{"compound": "Hf2GeSiO8", "space_group": "I-4", "method": "SevenNet-l3i5+D3(BJ) (machine-learned potential)", "compression modulus [GPa]": 235}
{"compound": "chalcopyrite silver indium sulfide", "system": "neutral Ag vacancy (V_Ag), pure-element reservoirs, 32-atom supercell", "method": "SevenNet-0 (machine-learned potential)", "ΔEf [eV]": 0.82}
{"compound": "Bi2Te3", "space_group": "R-3m", "system": "sheet, 3 layers", "method": "PBE0@PBE", "computed bandgap [eV]": 1.19, "measured": "Bi2Te3 (rhombohedral tetradymite, R-3m): band gap 0.14 eV (film, 10 layers, 300 K, ARPES)"}
{"compound": "wurtzite GaP", "space_group": "P63mc", "system": "(11-20) surface, 7.8 Å film", "method": "HSE06@PBE", "conduction band minimum below the vacuum level [eV]": 3.54, "measured": "GaP (F-43m): electron affinity 4 eV (300 K)"}
{"compound": "ordered PbS0.5Te0.5", "space_group": "R-3m, No. 166", "method": "DFT-LDA", "remark": "doubtful: it includes the strain energy of another functional's geometry", "formation energy [eV/atom]": -0.47}
{"compound": "HfPtS4", "space_group": "P2/m, No. 10", "system": "two-dimensional structure, 1-layer-thick film", "method": "r2SCAN+D3(BJ)", "remark": "doubtful: the cell's symmetry or starting geometry may have kept it from a lower structure", "⟨dNN⟩ [Å]": 2.438, "separation of the outermost nuclei along the surface normal [Å]": 2.923}
{"compound": "BiMgN4SbZn", "space_group": "I-4m2, No. 119", "method": "DFT (PBEsol)", "ρ [g/cm³]": 8.055, "⟨dNN⟩ [Å]": 2.276, "unit-cell parameter a [Å]": 4.570, "c [Å]": 9.406, "average distance from Mg to its 6 nearest neighbors [Å]": 2.283, "average distance from Zn to its 6 nearest neighbors [Å]": 2.335}
{"compound": "CoFeMn2", "space_group": "P4mm, No. 99", "method": "DFT (PBE)", "compression modulus [GPa]": 182}
{"compound": "β-Mn2V2O7", "space_group": "C2/m", "system": "(110) surface, 15.3 Å film", "method": "r2SCAN meta-GGA", "conduction band minimum below the vacuum level [eV]": 5.04, "measured": "Mn2V2O7 (phase not stated): electron affinity 3.9 eV (film, n-type, undoped, UPS and optical gap)"}
{"compound": "ordered Hf0.25Zr0.75O2", "space_group": "I-42m, No. 121", "system": "neutral Zr vacancy (V_Zr) (site 1 of 2), pure-element reservoirs, 24-atom supercell", "method": "DFT (PBEsol)", "remark": "doubtful: it includes the strain energy of another functional's geometry", "ΔEf [eV]": 17.20}
{"compound": "zinc-blende cadmium selenide", "system": "(110) surface, 11.0 Å slab", "method": "DFT (PBE)", "conduction band minimum below the vacuum level [eV]": 4.47, "measured": "CdSe (hexagonal, P63mc): electron affinity 4.95 eV"}
{"compound": "Pb3BaHF7", "space_group": "Amm2", "method": "DFT (PBEsol)", "formation energy [eV/atom]": -2.32}
{"compound": "MgSiN2 (magnesium silicon nitride)", "space_group": "R3m, No. 160", "system": "(11-20) surface, 9.3 Å slab", "method": "r2SCAN meta-GGA", "conduction band minimum below the vacuum level [eV]": 2.99}
{"compound": "GaSb", "system": "(11-20) film, about 8 Å thick, with As for the outermost Sb", "method": "DFT-LDA", "computed bandgap [eV]": 1.14}
{"compound": "KSbF6", "space_group": "P42/mcm", "method": "DFT (PBEsol)", "V/N [Å3/atom]": 16.8}
{"compound": "clausthalite (lead selenide)", "method": "DFT (PBE)", "unit-cell parameter a [Å]": 6.218, "ρ [g/cm³]": 7.908, "⟨dNN⟩ [Å]": 3.109, "average distance from Se to its 6 nearest neighbors [Å]": 3.109, "measured": "a = 6.15 Å (300 K), density 8.274 g/cm³ (NaCl type, 300 K)"}